{"compound": "Bi2O2Se", "space_group": "I4/mmm, no. 139", "method": "HSE06", "computed minimum vertical band gap [eV]": 2.206}
{"compound": "Mg3BN3", "space_group": "P4/mmm, no. 123", "system": "-1% equibiaxial strain in (001)", "method": "PBEsol", "remark": "without LO-TO splitting", "highest phonon wavenumber at q = 0 (without LO–TO splitting) [1/cm]": 1751}
{"compound": "WZnO4", "space_group": "C2/c, no. 15", "method": "rVV10", "mean atomic volume [Å3/atom]": 12, "experiment": "WZnO4 (P2/c): volume 11.03 Å³/atom (diffraction)"}
{"compound": "Mg2NBr", "space_group": "R3m, no. 160", "method": "PBEsol", "remark": "doubtful: the cell is unstable against strain in DFT", "elastic modulus C11 [GPa]": 189.9, "elastic modulus C12 [GPa]": 47.67, "elastic modulus C13 [GPa]": 14.06, "elastic modulus C33 [GPa]": 150.7, "elastic modulus C44 [GPa]": -44.67}